Benchmark for BaCu2Ge2O7 (Pnma)

Volume. Calculations give 13.91 Å³/atom with r2SCAN+U and 13.89 Å³/atom with r²SCAN. Measurements give 13.83 Å³/atom (diffraction).